LaRu2P2 in I4/mmm, no. 139 by DFT-PBEsol -> atomic volume 17 Å^3/atom
Hf3TiO8 in I-42m, no. 121 by MACE-MPA-0 (machine-learned potential) -> atomic volume 11 Å^3/atom
rock-salt SnSe in Fm-3m by SevenNet-0 (machine-learned potential) -> atomic volume 28 Å^3/atom [measured: volume 27.27 Å³/atom (diffraction)]
AuCuSb in Pmm2, no. 25 by DFT-PBEsol -> atomic volume 18 Å^3/atom
Ge2Sb4SeTe7 in Cm, no. 8 by rev-vdW-DF2 -> atomic volume 30 Å^3/atom
V4Sn3GeH4 in P-6m2, no. 187 by DFT-PBEsol -> atomic volume 12 Å^3/atom
yttrium monobromide in P-3m1, no. 164 by r²SCAN+D3(BJ) -> atomic volume 31 Å^3/atom
YLuO3 in R32, no. 155 by DFT (r2SCAN) -> atomic volume 14 Å^3/atom
rock salt cadmium(II) telluride in Fm-3m, no. 225 by DFT (r2SCAN) -> atomic volume 28 Å^3/atom [measured: CdTe (F-43m): volume 34.01 Å³/atom (diffraction)]
Zr2SnPtS8 in C2/m, no. 12 by PBE+D3(BJ) -> atomic volume 21 Å^3/atom
B2 NiMn in Pm-3m by DFT-PBEsol -> atomic volume 12 Å^3/atom [measured: volume 13.23 Å³/atom (diffraction)]
NaLaZr2O6 in Cmmm by MACE-MPA-0 (machine-learned potential) -> atomic volume 14 Å^3/atom